| compound | symmetry | experiment | functional | remark | result |
|---|---|---|---|---|---|
| CsK2LiSe4 | I4/mcm | - | DFT-r2SCAN | - | formation energy -1.07 eV/atom |
| Gd2Mn2Cl | P63/mmc | - | r2SCAN+rVV10 | - | calculated density 6.88 g/cc; E_coh 4.06 eV/atom; D(EF) 0.41 per eV per atom |
| Be2Cs2O3 | No. 42 | - | r2SCAN+rVV10 | - | calculated density 3.94 g/cc; E_coh 4.83 eV/atom |
| Na2ZnAlF7 | Imma | - | DFT-r2SCAN | - | calculated density 3.44 g/cc; ΔE vs. competing phases 7 meV atom⁻¹; E_coh 4.45 eV/atom |
| anatase-type O2Sn | - | O2Sn (P42/mnm): volume = 11.92 Å³/atom (diffraction) | DFT-HSE06 | - | mean atomic volume 13.5 Å³/atom |
| ordered Ba0.5Ca0.5ClF | No. 99 | - | DFT-HSE06 | - | calculated Eg (direct) 6.52 eV |
| RbMnO2 | Pnma | - | DFT-r2SCAN | - | maximum local magnetic moment 3.21 Bohr magnetons; saturation magnetisation μ_0M_s 0.67 T; magnitude of the spin polarisation P at the Fermi energy 100 % |
| La3Ni2Sn7 | Cmmm | - | DFT-r2SCAN | - | calculated density 7.62 g/cc; E_coh 4.32 eV/atom; D(EF) 0.34 per eV per atom |
| K2CaY2Se5 | P2/m | - | r2SCAN+rVV10 | - | formation energy -2.09 eV/atom |
| Cl6Li3Mo | No. 8 | - | DFT-r2SCAN | - | calculated density 2.67 g/cc; ΔE vs. competing phases 47 meV atom⁻¹; E_coh 3.49 eV/atom |
| CuMgMnNi3 | No. 160 | - | DFT-r2SCAN | - | mean atomic volume 12.7 Å³/atom |
| Te3Ti5Tl | No. 8 | - | DFT-PBEsol | - | mean atomic volume 20.8 Å³/atom |
| ScCrBr6 | P-31c | - | a test of r2SCAN+rVV10's magnetic order (no splitting calculated) | - | average altermagnetic spin splitting (HSE06) 0.000 eV |
| TlLuO2 | R-3m | - | HSE06+D3 | - | calculated band-gap energy 1.96 eV |
| t-Se | - | volume = 26.10 Å³/atom (diffraction) | DFT-PBE | - | mean atomic volume 29.9 Å³/atom |
| B2 SmTl | - | - | DFT-PBE | 4f moments left out | net magnetic moment μ 0.00 μB/atom |
| Eu2Hf2O5S2 | No. 139 | - | DFT-r2SCAN | - | mean atomic volume 17.0 Å³/atom |
| nowackiite (As4Cu6S12Zn3) | - | - | DFT-r2SCAN | the crystal is unstable | energy released on O2 uptake 7.60 eV per molecule |
| KSn2IrS6 | C2/m | - | DFT-r2SCAN | - | net magnetic moment μ 0.00 μB/atom |
| AuI3Rb | No. 12 | - | DFT-HSE06 | - | calculated Eg (direct) 0.94 eV |
| Al2BaH8 | No. 166 | - | DFT-HSE06 | - | calculated Eg (direct) 5.18 eV |
| RuB2-type B2Os | - | Young's modulus = 410 GPa | DFT-PBE | - | shear modulus μ 169 GPa; Young's modulus 430 GPa |
| Pb2AlO2(AsO4) | Pmn21 | - | DFT-r2SCAN | - | calculated density 6.20 g/cc; ΔE vs. competing phases 80 meV atom⁻¹; E_coh 4.73 eV/atom |
| B3FO4 | No. 43 | - | DFT-r2SCAN | - | calculated density 1.75 g/cc; ΔE vs. competing phases 37 meV atom⁻¹; E_coh 6.43 eV/atom |